Calculated properties

Calculations on Ti (P6/mmm, no. 191) with rVV10 yield an atomic volume of 17.2 Å3/atom. As measured, Ti (P63/mmc) has a volume of 17.64 Å³/atom (diffraction).
With PET-MAD-S 1.6+D3(BJ) (machine-learned potential), we obtain for fluorite-type SiO2 an atomic volume of 7.7 Å3/atom. When SiO2 (P3221) is measured, the volume is 12.56 Å³/atom (diffraction).
With r2SCAN, we obtain for CSi2O6 (C222, no. 21) an atomic volume of 11.5 Å3/atom.
With PBE, we obtain for Ba2AlTaSe6 (P4/mmm) (at 1 GPa) an atomic volume of 26.4 Å3/atom.